Calculated properties

Crystal & Symmetry & System & Functional & Remark & Result & expt. \\
\hline
AlGa3O6 & Cm & - & GGA-PBE & - & shear modulus (Hill average) 76.95 GPa; Young's modulus (Hill average) 199.6 GPa; energy of mixing from Ga2O3 and Al2O3 in the C2/m structure 0.258 meV/atom & - \\
NaHg & Cmcm & Cd substituting for Na (14-fold site), 12.5% Cd & GGA-PBE & - & lattice constant a 7.171 Å; lattice constant b 10.87 Å; lattice constant c 5.326 Å; mean distance from the doped site to its 14 nearest neighbours 3.436 Å; change in volume per atom -2.292 % & - \\
Br4 In1 Rb1(010) surface & P2$_1$/c, No. 14 & 7.2 Å thick film & r²SCAN & doubtful: it includes the strain energy of another functional's geometry & surface energy 0.03 J/m² & - \\
Hg1 S4 Zn3 & Pm, No. 6 & neutral vacancy on the sulfur sublattice (site 3 of 4), biaxially strained by +2% in the (010) plane ({11-20} in parent hexagonal indices), supercell of 32 atoms & GGA-PBEsol & - & calculated widest gap near the Fermi level 1.236 eV; calculated gap between filled and empty levels 1.236 eV & - \\
δ-tungsten mononitride(11$\bar{2}$0) surface & P$\bar{6}$m2, No. 187 & 10.0 Å thick film & GGA-PBEsol & - & surface energy 2.05 J/m² & - \\
hcp technetium(10$\bar{1}$0) surface & - & 7.1 Å thick film & GGA-PBEsol & - & surface energy 2.94 J/m² & - \\
H1 In1 O2 & Pmn2$_1$, No. 31 & neutral vacancy on the hydrogen sublattice, 32-atom supercell & HSE06+D3(BJ) & doubtful & calculated widest gap near the Fermi level 2.139 eV & H1 In1 O2 (Pmn21): optical gap = 3.7 eV (at an unstated temperature, by diffuse reflectance, on a powder) \\
K & Im-3m & - & GGA-PBEsol & doubtful & lattice constant a 5.155 Å; mean distance to the nearest neighbour 4.465 Å; shortest distance between two atoms 4.465 Å & a = 5.328 Å (diffraction) \\
HfTi2ZrO8 & P422 & - & HSE & - & calculated band gap 4.64 eV & - \\
B2 Ge1 O6 Pb1 & R$\bar{3}$, No. 148 & zinc dopant on a boron site, substituted fraction x = 1/8 & mBJ & - & net spin moment of the cell 1 μB; largest spin moment on one atom 0.197 μB & - \\
MgZnS2 & P-4m2 & - & r²SCAN & - & energy of mixing from ZnS and MgS in the F-43m structure 14.11 meV/atom & - \\
Ge3 La3 Sc1 & P$\bar{6}$m2, No. 187 & magnesium dopant on a scandium site, substituted fraction x = 1/4 & RPBE & - & density of states within about 0.4 eV of the Fermi level 0.585 states/eV per atom & - \\
InGaN2 & - & (010) film, about 12 Å thick (on the ordered crystal's own axes) & rSCAN & - & electron affinity 4.52 eV & - \\
Ga1 Li2 Rh1 & F$\bar{4}$3m, No. 216 & - & GGA-PBEsol & - & lattice constant a 5.945 Å; density 5.896 g/cm³; mean distance to the nearest neighbour 2.574 Å; shortest distance between two atoms 2.574 Å & a = 6.032 Å \\
Sn2S3Se & P3m1 & N substituting for S (site 6 of 6), 1 in 18 & PBE0 & doubtful & calculated widest gap near the Fermi level 1.815 eV; net spin moment of the cell 1 μB & - \\
Ge2 Na2 Se5 & Cmcm, No. 63 & - & GGA-PBEsol & - & energy of formation -0.57 eV per atom & - \\